First-principles data

We ran PBEsol on intermetallic Zr₆Co₇Al₁₆ in #225 and found that its volume is 14.7 Å³ per atom. We ran r2SCAN+U+rVV10 on CoSeO₃·H₂O in #14 and found that its calculated min. direct gap is 3.55 eV. We ran HSE06 on calcium tungsten oxide (CaW₂O₆) in #62 and found that its ρ_calc is 7.27 g/cm3. When Ag2ZnGeTe4 in I-4 is calculated with r²SCAN, the volume is 30.5 Å³ per atom. When Fe7Ir in Im-3m is calculated with r²SCAN, the formation energy per atom is -0.10 eV per atom. We ran r²SCAN on iron cobalt boride (FeCoB₂) in #11 and found that its shear modulus is 158 GPa and its elastic modulus is 396 GPa. We ran r²SCAN on intermetallic Ti₂MoCu in #123 and found that its ρ_calc is 7.03 g/cm3, its E_hull (compound itself excluded from the hull) is 8 meV/atom, its cohesive energy Ec is 4.85 eV per atom and its N(EF) is 0.91 per eV per atom. When the (201) surface of byströmite (MgSb₂O₆) is calculated with r²SCAN, the surface energy per unit area is 1.57 J m-2. We ran r²SCAN on the (102) surface of intermetallic Ta₄NiGa in #124 (without spin polarization) and found that its work function is 4.07 eV. When thorium nickel phosphide (ThNi₂P₂) in #129 is calculated with r²SCAN, the ρ_calc is 9.04 g/cm3, the E_hull (compound itself excluded from the hull) is 44 meV/atom, the cohesive energy Ec is 5.48 eV per atom and the N(EF) is 0.43 per eV per atom. We ran r²SCAN on hafnium tin fluoride (HfSnF₆) in #225 and found that its shear modulus is 14 GPa and its elastic modulus is 39 GPa. We ran r²SCAN on the (0001) surface of strontium zinc arsenide (SrZn₂As₂) in #164 and found that its surface energy per unit area is 0.51 J m-2. We ran r²SCAN on strontium cobalt niobium oxide (Sr₃CoNbO₇) in #41 and found that its largest local moment is 2.72 μB, its magnetization is 0.00 T and its energy of the lowest non-ferromagnetic order relative to the ferromagnetic state is -112 meV per magnetic atom. We ran r2SCAN+U on delafossite AgFeO2 in R-3m and found that its shear modulus is 41 GPa and its elastic modulus is 112 GPa. We ran r2SCAN+rVV10 on MgBe2H6 in C2/c and found that its ρ_calc is 1.04 g/cm3, its E_hull (compound itself excluded from the hull) is 18 meV/atom and its cohesive energy Ec is 2.76 eV per atom. When yttrium titanium nitride (YTi₂N) in #65 is calculated with r²SCAN, the ρ_calc is 4.95 g/cm3, the E_hull (compound itself excluded from the hull) is 187 meV/atom, the cohesive energy Ec is 5.48 eV per atom and the N(EF) is 0.91 per eV per atom. We ran HSE06 on ordered ZnTe₀.₂Se₀.₈ in #82 and found that its volume is 24.3 Å³ per atom. When strontium calcium nitride (SrCa₂N₂) in #164 is calculated with the RPA on formation and cohesion (on r2SCAN's orbitals), the cohesive energy in the random-phase approximation is 3.56 eV per atom and the formation energy in the random phase approximation is -0.72 eV per atom. When vanadium hydride (VH₂) in #139 is calculated with r²SCAN, the shear modulus is 65 GPa and the elastic modulus is 166 GPa. We ran r²SCAN on calcium holmium nickel arsenide (CaHoNi₂As₂) in #194 and found that its formation energy per atom is -1.05 eV per atom. We ran r2SCAN+U on the (010) surface of Bi2Fe4O9 in Pbam and found that its VBM depth below vacuum is 5.50 eV. We ran r²SCAN on intermetallic La₂Rh₂Sn in #127 and found that its total magnetic moment per atom is 0.00 μ_B/atom. We ran PBEsol on thorium sulfide (ThS) in #225 (compare: mixture) and found that its V_PBEsol is 22.59 Å³ per atom and its PBEsol formation energy is -1.956 eV per atom. In experiments on ThS (Fm-3m), the volume is 22.93 Å³/atom (diffraction) and the formation enthalpy is -395.4 kJ/mol (298.15 K). We ran r2SCAN+rVV10 on zinc-blende CdTe in F-43m and found that its incompressibility is 42 GPa. In experiments on it, the bulk modulus is 42 GPa (zincblende). When MnPSe₃ in #148 is calculated with r2SCAN+rVV10, the calculated band gap is 1.58 eV. Measurements on it find a band gap of 2.29 eV (295 K, optical transmission). We ran r2SCAN+rVV10 on silver tantalum fluoride (AgTa₂F₁₂) in #2 and found that its calculated band gap is 1.28 eV. We ran r²SCAN on intermetallic MnPd₅ in #189 and found that its volume is 15.0 Å³ per atom. We ran HSE06 on orthorhombic SiAs₂ in #55 and found that its calculated band gap is 1.50 eV. We ran r²SCAN on intermetallic TmNiGa in #62 and found that its formation energy per atom is -0.70 eV per atom. We ran r²SCAN on CuAl₅S₈ thiospinel and found that its incompressibility is 98 GPa. We ran r2SCAN+DMFT on the frontier bands at 600 K, paramagnetic on cesium vanadium oxide (Cs₂V₅O₁₃) in #107 and found that its frontier-band DMFT gap in the paramagnetic phase is 1.78 eV and its persistent on-site moment m_loc with the frontier bands treated in DMFT is 1 μB. When lithium magnesium arsenide (LiMgAs) in #216 is calculated with r²SCAN, the shear modulus is 41 GPa and the elastic modulus is 97 GPa.